Calculated properties

Calculations on alpha-CaH$_2$ with r2SCAN+rVV10 yield an a of 5.864 angstrom, a b of 3.543 angstrom and a c-axis lattice parameter of 6.741 angstrom. In experiments on CaH2 (Pnma), a = 5.97, b = 3.602, c = 6.834 Å (150 K, diffraction, on the paper's own axes).